| Formula | Space group | System | measured | Functional | Remark | Result |
|---|---|---|---|---|---|---|
| Cd2GeSiP4 | I-4 | - | - | DFT-r2SCAN | - | lattice thermal conductivity along the a axis at 300 K from the Boltzmann transport equation with r2SCAN 13.32 W m⁻¹ K⁻¹; κph(300 K) parallel to b from the Peierls–Boltzmann equation at the r²SCAN level 13.32 W m⁻¹ K⁻¹; c-axis lattice thermal conductivity at 300 K from the Boltzmann transport equation with r2SCAN 12.36 W m⁻¹ K⁻¹; phonon mean free path at 50% cumulative lattice thermal conductivity at 300 K (BTE, r2SCAN) 501.6 nm; κL (avg., isotopically pure, 300 K, r2SCAN-BTE) 13.31 W m⁻¹ K⁻¹; 4-phonon to total scattering rate ratio for heat-carrying modes (phonon BTE, r2SCAN, 300 K) 9.6 % |
| Ga8Rh | I4/mcm, #140 | (001) surface plane | - | DFT-r2SCAN | - | surface formation energy 0.74 J m-2 |
| Y4C3 | I-43d, #220 | temperature: 600, bands: hse06, carriers: holes, doping: 19 | - | r²SCAN's bands fitted to HSE06's (with spin-orbit coupling) | - | Eg of the adopted band structure in HSE06 with spin-orbit interaction 1.13 eV |
| SbSiTe3 | R-3, #148 | temperature: 300 | thermal conductivity 1 W/(m K) (polycrystal, 310 K, less the electrons' part) | r²SCAN+rVV10 | - | vdW-corrected r2SCAN phonon thermal conductivity κph in the direction of best heat conduction at 300 K 2.8 W m⁻¹ K⁻¹; κL (avg., isotopically pure, 300 K, r2SCAN-BTE) 2.16 W m⁻¹ K⁻¹; 4-phonon to total scattering rate ratio for heat-carrying modes (phonon BTE, r2SCAN, 300 K) 7.0 %; phonon mean free path at 50% cumulative lattice thermal conductivity at 300 K (BTE, r2SCAN) 38.4 nm; lattice thermal conductivity along the a axis at 300 K from the Boltzmann transport equation with r2SCAN 2.77 W m⁻¹ K⁻¹; κph(300 K) parallel to b from the Peierls–Boltzmann equation at the r²SCAN level 2.77 W m⁻¹ K⁻¹ |
| In3LiSe4 | Pm-3m, #221 | - | - | r²SCAN with the coupling to phonons | - | electronic specific heat coefficient γ calculated with r2SCAN 6.13 mJ/(mol K²) |
| Ti2Hf3GeB8 | P-6m2, #187 | - | - | DFT-PBEsol | - | net spin moment 0.00 Bohr magnetons per atom |
| CaNb2O6 (calcium metaniobate) | Pnma, #62 | - | CaNb2O6 (Pbcn): formation enthalpy -2675.2 kJ/mol (298 K) | DFT-r2SCAN | - | formation enthalpy -3.13 eV/atom |
| Be2Si8C9 | P3m1, #156 | - | - | DFT-r2SCAN | - | net spin moment 0.00 Bohr magnetons per atom |
| RuSb2Te | P21/c, #14 | - | - | DFT-r2SCAN | - | K0 96 GPa |
| NbYO3 | Pca21, #29 | - | - | r²SCAN with independent particles and HSE06's gap, at 589 nm | - | optical birefringence at λ = 589 nm (provided ħω is below the direct bandgap) 1.172; n at 589 nm (for ħω < direct Eg) 2.88 |
| Li2CaSn2Te4 | R3m | - | - | r²SCANh | - | formation enthalpy -0.93 eV/atom |
| As2S3 (diarsenic trisulfide) | Pnma, #62 | - | As2S3 (amorphous): optical gap 2.27 eV | r²SCAN+rVV10 | - | theoretical VBM–CBM gap 1.30 eV |
| TcMo2NbU8 | Pmmm, #47 | (011) surface plane | - | r²SCAN+rVV10 | - | surface formation energy 2.53 J m-2 |
| BeMg4Si10O25 | Ccc2, #37 | - | - | DFT-r2SCAN | without LO-TO splitting | highest optical phonon frequency at Γ 1253 cm^-1 |
| CoZrGe | Pnma, #62 | (210) surface plane | - | DFT-r2SCAN | - | E_vac − EF 4.17 eV |
| ZnPtSc | Cmcm, #63 | - | - | DFT-r2SCAN | - | average volume per atom 17.1 A^3/atom |
| ZrMoTeSeS2 | P-3m1 | temperature: 300, bands: hse06, doping: 20 | - | Boltzmann transport with scattering in proportion to the density of states (r²SCAN's bands fitted to HSE06's, with spin-orbit coupling) | - | Seebeck coefficient at 300 K and an electron concentration of 10²⁰ cm⁻³ with a scattering rate proportional to the density of states -138 μV K⁻¹; thermopower at p = 10²⁰ cm⁻³ and T = 300 K with a scattering rate proportional to the density of states 75 μV K⁻¹ |
| K2BiNbO6 | Fm-3m | - | - | G0W0 with spin-orbit coupling | - | theoretical VBM–CBM gap 2.38 eV |
| Zn2HgK2GeTe6 | C2/c, #15 | (11-1) surface plane | - | DFT-r2SCAN | - | surface formation energy 0.23 J m-2 |
| CdSb2 | P21/c | - | - | AMSET without the carriers' screening of phonons (r²SCAN's bands fitted to HSE06's, with spin-orbit coupling) | - | AMSET-calculated mobility at 300 K for a hole concentration of 10¹⁹ cm⁻³ 176 cm2/V·s |
| GaCoNbLi | F-43m, #216 | - | - | DFT-r2SCAN | - | net spin moment 0.00 Bohr magnetons per atom |
| GaAgCs2Br4Cl2 | I4/mmm, #139 | - | - | r²SCAN+rVV10 | - | density 4.69 g/cm³; ΔE vs. competing phases 44 meV per atom; cohesive energy 3.07 eV/atom |
| Pd6Ba4Sb17 | I-43m, #217 | (310) surface plane | - | DFT-r2SCAN | perhaps lowered by a distortion | surface formation energy 0.15 J m-2 |
| BiTlS4 | Ibca, #73 | temperature: 900, bands: hse06 | - | Boltzmann transport at a constant relaxation time (r²SCAN's bands fitted to HSE06's, with spin-orbit coupling) | - | thermopower of the undoped material at 900 K 69 μV K⁻¹ |
| NdTiTaO6 | Pna21 | temperature: 300 | - | Boltzmann equation in r²SCAN | - | average lattice thermal conductivity at 300 K (r2SCAN) 5.01 W m⁻¹ K⁻¹; lattice contribution to the thermal conductivity along the least conducting axis at 300 K, calculated by solving the BTE with the r²SCAN functional 3.48 W m⁻¹ K⁻¹; κph anisotropy ratio (max/min, 300 K, r2SCAN-BTE) 1.98; mode-averaged phonon linewidth normalized by frequency at 300 K with the r2SCAN meta-GGA 2.2 %; Wigner coherence term as a fraction of the total lattice thermal conductivity at 300 K (r2SCAN, Boltzmann transport) 12.00 % |
| Pt3Ir2P10 | P21/c, #14 | (010) surface plane | - | DFT-r2SCAN | - | ionization potential 5.46 eV |
| WMoO6 | Pc | - | - | DFT-r2SCAN | - | average volume per atom 13.2 A^3/atom |
| Be2Co4Ge3 | R-3m, #166 | (0001) surface plane, no spin | - | DFT-r2SCAN | - | surface formation energy 1.00 J m-2 |
| BeB2S4 | I-4, #82 | - | - | DFT-HSE06 | - | theoretical lowest direct bandgap 3.27 eV; density 2.69 g/cm³; ΔE vs. competing phases 37 meV per atom |
| TaGe2P4 | R3m | - | - | r²SCAN+D4 | - | K0 50 GPa |
| Li24B3As3P8O32 | P321, #150 | - | - | an independent-particle absorption spectrum (r²SCAN, shifted to HSE06's gap) | - | theoretical blueshift of the optical absorption onset from the electronic band gap 0.00 eV; 589 nm birefringence 0.329; n at 589 nm 1.87 |
| Sc2Cu3YS6 | Pnma, #62 | - | - | DFT-r2SCAN | - | theoretical lowest direct bandgap 1.73 eV |